Computed values

Within r2SCAN meta-GGA, BaAl2Zr2O8 in P-3 is found to have a ΔE$_{f}$ of -3.39 eV atom⁻¹.
RbZnSeH in R-3m was studied in HSE06 hybrid DFT, where its ΔE$_{f}$ equals -0.70 eV atom⁻¹.
Within PET-OMat-S (machine-learned potential), Co3AgCu3 in I4mm is found to have a ΔE$_{f}$ of 0.11 eV atom⁻¹.
Within DFT-LDA, CN2OTe2 in P212121 (remark: doubtful: it includes the strain energy of another functional's geometry) is found to have a ΔE$_{f}$ of 0.42 eV atom⁻¹.
AgAu$_{2}$CuIn$_{2}$ in #156 was studied in GGA-PBEsol, where its ΔE$_{f}$ equals -0.03 eV atom⁻¹.
Within r2SCAN meta-GGA, GaSnBi in #107 is found to have a ΔE$_{f}$ of 0.22 eV atom⁻¹.
cubic U$_{3}$Si was studied in r2SCAN meta-GGA, where its ΔE$_{f}$ equals -0.21 eV atom⁻¹. Experiment gives U3Si (I4/mcm) a formation enthalpy of -105 kJ/mol (at 298 K, by calorimetry).
Within GGA-PBEsol, V$_{2}$Ti$_{2}$O$_{7}$ in #12 is found to have a ΔE$_{f}$ of -2.67 eV atom⁻¹.